DFT results

Ta2MoSe4Te2 [P3m1] (+3% biaxial strain in the (0001) plane) was studied in rVV10, where its calculated bandgap energy equals 0.00 eV.
Within DFT-LDA, Zr2Au4Zn3 [C2/m] (remark: doubtful: it includes the strain energy of another functional's geometry) is found to have a formation energy of -0.42 eV/atom.
Ca2Au4GaGe3 [P-4m2, tetragonal] (P = 8 GPa) was studied in r²SCAN, where its cell length a equals 4.182 angstrom, its cell length c equals 10.77 angstrom, its theoretical density equals 10.18 g/cc, its mean NN distance equals 2.630 angstrom, its d_min(Au–first shell) equals 2.426 angstrom and its longest Au bond length in the first coordination shell equals 2.563 angstrom.
Within r2SCAN+rVV10, TiReS3Se [R3m, rhombohedral] is found to have a magnetic moment of 0.12 μB/atom.
Co8Fe4Si3Ge [Pm-3m, cubic] was studied in r²SCAN, where its cell length a equals 5.626 angstrom, its theoretical density equals 7.944 g/cc and its mean NN distance equals 2.424 angstrom.
Within r²SCAN, Ta3WTi2C6 [P-3m1] (+1% uniaxial strain along [11-20]) is found to have an average Poisson strain of -0.233 %.
Ta5Nb3 [P4/mmm, tetragonal] (+1.5% (001) biaxial strain) was studied in SevenNet-l3i5 (machine-learned potential), where its E(ε) − E(0) equals 4.128 meV/atom and its average in-plane stress (tensile positive) equals 2.364 GPa.
BeSn2HgSe4 [P2/m, monoclinic] was studied in HSE, where its density of states within about 0.2 eV of the Fermi energy equals 0.136 states/eV per atom.
Within PBEsol+DMFT, Ta6WMo [Pmmm, orthorhombic] is found to have a largest screened d-shell local moment in the paramagnetic phase of 0.093 μ_B, an instantaneous d-shell moment (maximum over sites) of 1.723 μ_B and an effective mass enhancement of 1.015.
Within HSE, Cd3Zn5S4Se4 [P3m1, trigonal] is found to have an electron effective mass of 0.16 m0.
Within DFT-LDA, monoclinic benzene (C6H6) [P21/c, monoclinic] (P = 2 GPa) (remark: doubtful) is found to have a hole effective mass (harmonic mean over directions) of 1.856 m0.
Within r²SCAN, Ba6Mo2N6O [R-3, rhombohedral] is found to have a hole effective mass (harmonic mean over directions) of 1.072 m0, a Voigt–Reuss–Hill shear modulus of 24.59 GPa, a Young's modulus (Voigt–Reuss–Hill average) of 64.08 GPa, a single-crystal elastic constant C11 of 100.1 GPa and a single-crystal elastic constant C12 of 37.29 GPa.
AlB2N3 [Cm] (at 3 GPa) was studied in GLLB-SC, where its calculated smallest direct gap equals 5.192 eV.
Ru2Nb2C3 [C2/m] was studied in r²SCAN, where its cell volume per atom equals 11.9 A^3/atom.
Within GGA-PBEsol, KYbO2 [R-3m, rhombohedral] (using the RbYbO2 cell parameters) (remark: 4f levels left out) is found to have a hole effective mass (harmonic mean over directions) of 0.924 m0.
Mg2HfBiO6 [R3, rhombohedral] (+1.2% (0001) biaxial strain) was studied in TASK, where its density of states within about 0.2 eV of the Fermi energy equals 0.484 states/eV per atom.
In2Ga2PAs3 [F-43m, cubic] was studied in HSE, where its formation energy equals -0.38 eV/atom.
Within HSE, Zn4SSePo2 [I-42m, tetragonal] (uniaxial strain ∥ [110]: +3%) is found to have a cell length a of 6.045 angstrom, a cell length c of 11.71 angstrom, a theoretical density of 6.140 g/cc, a mean NN distance of 2.503 angstrom, a d_min(Se–first shell) of 2.534 angstrom and a longest Se bond length in the first coordination shell of 2.570 angstrom.
Within optPBE-vdW, La2YO2 [I4/mmm, tetragonal] is found to have a calculated bandgap energy of 0.00 eV.
Within WC, Mn2Fe3Al4 [P-3m1, trigonal] (P = 12 GPa) is found to have a magnetic moment of 0.63 μB/atom.
WMn2Zn [P4/mmm, tetragonal] was studied in HSE12 (remark: doubtful), where its single-crystal elastic constant C44 equals 92.30 GPa, its Poisson's ratio (Hill) equals 0.202, its longitudinal wave speed c_L in a polycrystal equals 4.619 km s⁻¹, its v_t (polycrystal) equals 2.822 km s⁻¹ and its Debye temperature Θ_D from the average sound velocity equals 370.5 K.
wurtzite AlN [P63mc] (+3.38% shear strain between [11-20] and [1-100]) was studied in GGA-PBEsol, where its calculated bandgap energy equals 4.05 eV. Measurements on unstrained AlN (wurtzite, P63mc) find a band gap of 6.2 eV (300 K, direct).
Hf2MnSe4 [C2/m] was studied in SevenNet-l3i5 (machine-learned potential), where its cell volume per atom equals 21.6 A^3/atom.
Within TASK, AlNF [C2/m, monoclinic] is found to have a calculated smallest direct gap of 1.050 eV.
Hf3Pd [Pm-3n, cubic] was studied in SCAN+rVV10, where its density of states within about 0.2 eV of the Fermi energy equals 1.085 states/eV per atom.
CuHg2AlSe4 [Cm, monoclinic] (uniaxial strain ∥ [001]: +1%) was studied in r²SCAN, where its cell volume per atom equals 25.5 A^3/atom.
Fe4Sb4Se3S [P1, triclinic] (P = 20 GPa) was studied in r²SCAN, where its cell length a equals 5.824 angstrom, its b lattice parameter equals 5.914 angstrom, its cell length c equals 5.921 angstrom, its theoretical density equals 8.719 g/cc, its mean NN distance equals 2.286 angstrom and its d_min(S–first shell) equals 2.162 angstrom.
HfGeSi2O8 [P3, trigonal] (+0.8% (0001) biaxial strain) was studied in GGA-PBEsol, where its E(ε) − E(0) equals 0.064 meV/atom and its average in-plane stress (tensile positive) equals 0.315 GPa.
Within GGA-PBEsol, Co6HfZrTiSi6 [Fmm2, orthorhombic] is found to have a cell volume per atom of 12.9 A^3/atom.
Hf4Pd5In [P4/mmm, tetragonal] was studied in LDA (VWN), where its density of states within about 0.2 eV of the Fermi energy equals 0.796 states/eV per atom.
Within PET-OMAD-S (machine-learned potential), MoNi4 [I4/m] is found to have a cell volume per atom of 11.2 A^3/atom. Experimentally, it has a volume of 11.66 Å³/atom (diffraction).
Within HSE, InB4PSb4 [I-4, tetragonal] is found to have a formation energy of 0.29 eV/atom.